DFT results

Formula  Symmetry  System  Theory  Theoretical energy gap [eV]  measured
magnesium aluminate (MgAl2O4)  #160  -2.4% [11-20] uniaxial strain  LAK  5.9  -
magnesium zinc oxide MgZn2O3  #156  -  AM05  1.2  MgZn2O3 (alloy, P63mc): band gap 3.99 eV (film, optical transmission)
ordered Ba1.5Sr0.5GeO3  #164  (10-10) biaxial strain, ε = +1%  hybrid DFT (HSE06)  3.1  -
Ga2ZnIr2Co2Fe  #115  -  hybrid DFT (HSE06)  0.0  -
octasulfur monoxide (S8O)  #29  4 GPa  HSE06+D3(BJ)  3.0  -
AlCrGaInO6  #146  parallel magnetic moments  PBEsol+U  2.4  -
CV2  P-3m1  +2.4% uniaxial strain along [0001], other dimensions held  HISS  0.0  unstrained VC0.5 (alloy, orthorhombic, Pbcn): band gap 0 eV (a metal, no gap)
gallium (Ga)  #166  -  r²SCAN+SOC  0.0  Ga (Cmce): band gap 0 eV (a metal, no gap)
In2Ga5P6Sb  R3m  +2.25% biaxial strain in the (0001) plane  GW (G0W0 from r²SCAN)  0.8  -
barium hexaboride (BaB6)  #221  -  revPBE0  1.2  -
oxygen (O)  #139  6 GPa  HSE06+D3(BJ)  0.0  -
Cu2MgSiS2TeSe  #9  -  DFT (r2SCAN)  0.0  -